First-principles data

| formula | symmetry | case | method | remark | result | experiment |
|---|---|---|---|---|---|---|
| NaGaAs | C2/m | (001) surface, 7.1 Å film | HSE06 hybrid DFT | - | ionization energy 3.3 eV | - |
| VNi5 | C2/m | - | SevenNet-l3i5 (machine-learned potential) | - | volume 11 Å³/atom | - |
| Mg-Zr-Zn compound MgZrZn₂ | - | (110) surface slab, thickness: approx. 9 Å | HSE06 hybrid DFT | - | work function 3.8 eV | - |
| monoclinic Nb-W-Mo compound Nb₂W₈Mo(001) | C2/m, No. 12 | film thickness 20.5 Å | DFT (PBEsol) | - | surface energy 3.8 J/m2 | - |
| monoclinic Ba-Sr-Pt-In compound BaSr₃Pt₄In₈ | Cm, No. 8 | - | DFT (PBEsol) | - | density of states within about 0.4 eV of the Fermi level 0.422 states/eV per atom; energy of mixing from BaPtIn2 and SrPtIn2 in the Cmcm structure 3.457 meV/atom | - |
| tetragonal V-Fe-Al compound V₄Fe₅Al | P4/mmm, No. 123 | - | r2SCAN meta-GGA | doubtful | lattice constant a 2.876 Å; lattice constant c 14.49 Å; density 7.063 g/cm³; mean distance to the nearest neighbour 2.480 Å; shortest distance between two atoms 2.428 Å | - |
| hexagonal Ni-Al compound Ni₅Al(10-10) | P-62m, No. 189 | film thickness 14.9 Å | DFT-LDA | - | density of states within about 0.2 eV of the Fermi level 1.542 states/eV per atom; spin polarisation near the Fermi level -44.54 %; largest spin moment on one atom 0.345 μB | - |
| Pt2Sn3 | P63/mmc | Cu substituting for Pt, 25% Cu | rev-vdW-DF2 | - | density of states within about 0.4 eV of the Fermi level 0.360 states/eV per atom | - |
| MoSi2-type AlAu₂ | - | Li_{Al}, substituted fraction x = 1/9 | HSE06 hybrid DFT | - | density of states within about 0.4 eV of the Fermi level 0.206 states/eV per atom | - |
| Sr4Cu2O4BrClI2 | Amm2 | - | SevenNet-0 (machine-learned potential) | - | volume 23 Å³/atom | - |
| tetragonal Hf-Pt-Ag compound HfPt₆Ag | P4/mmm, No. 123 | - | DFT-LDA | - | density of states within about 0.4 eV of the Fermi level 0.790 states/eV per atom | - |
| tetragonal Ta-Nb compound Ta₇Nb(100) | I4/mmm, No. 139 | film thickness 11.6 Å | DFT-LDA | - | density of states within about 0.2 eV of the Fermi level 1.390 states/eV per atom | - |
| tetragonal Mn-Au-Al compound MnAu₅Al | P4/mmm, No. 123 | neutral Vac_{Mn}, 28 atoms/cell | r2SCAN meta-GGA | - | mean outward shift of the defect site's first shell of neighbours -0.028 Å; largest shift of a host atom 0.046 Å | - |
| MnCuO2 | I4122 | - | WC | - | density of states within about 0.4 eV of the Fermi level 0.500 states/eV per atom; spin polarisation near the Fermi level 6.33 %; largest spin moment on one atom 3.081 μB | MnCuO2 (triclinic, magnetically ordered, P-1): ordered moment 3.05 μB (powder, for Mn, earlier neutron diffraction) |
| cubic MgInCl₃ (magnesium indium chloride) | Pm-3m, No. 221 | neutral Cl_{In}, 40 atoms/cell | DFT-LDA | doubtful: the cell's symmetry or starting geometry may have kept it from a lower structure | net spin moment of the cell 0.000 μB; largest spin moment on one atom 0.000 μB | - |
| Sr2Au | I4/mcm | Li substituting for Au, 1 in 8 | DFT-LDA | doubtful: it includes the strain energy of another functional's geometry | substitution energy 1.6 eV | - |
| Cd2Zn3O5 | R-3m | In substituting for Cd, 1 in 8 | r2SCAN meta-GGA | - | lattice constant a 3.145 Å; lattice constant c 38.80 Å; mean distance from the doped site to its 6 nearest neighbours 2.225 Å; change in volume per atom 0.902 % | - |
| triclinic Co₄Sb₄TeS₃ | P1, No. 1 | - | r2SCAN meta-GGA | - | mean distance from Te to its 4 nearest neighbours 2.516 Å | - |
| trigonal WSi₂C₃ | P3m1, No. 156 | - | MS2 | - | density of states within about 0.4 eV of the Fermi level 0.293 states/eV per atom | - |
| orthorhombic ZrPd₃Ge₂ (zirconium palladium germanide) | Pmc2₁, No. 26 | Ti_{Zr}, substituted fraction x = 1/4 | optB88-vdW | - | density of states within about 0.4 eV of the Fermi level 0.595 states/eV per atom | - |
| rhombohedral Ge₂BiGaTe₅ | R3m, No. 160 | neutral Biᵢ, 36 atoms/cell | r²SCAN+rVV10 | - | largest shift of a host atom 0.546 Å | - |
| orthorhombic Zn₂Cu₄SiGeS₄Te₄ | Amm2, No. 38 | - | r2SCAN meta-GGA | - | mean distance from Si to its 4 nearest neighbours 2.354 Å | - |
| orthorhombic Hf-Ta-Ag compound Hf₂TaAg | Ama2, No. 40 | - | r2SCAN meta-GGA | doubtful | energy of mixing from Ta3Ag and Hf3Ag in the Pm-3n structure -15.02 meV/atom | - |
| rhombohedral Sc₂PbHfO₆ (scandium lead hafnium oxide) | R3, No. 146 | - | AM05 | - | calculated widest gap near the Fermi level 3.173 eV; calculated gap between filled and empty levels 3.173 eV | - |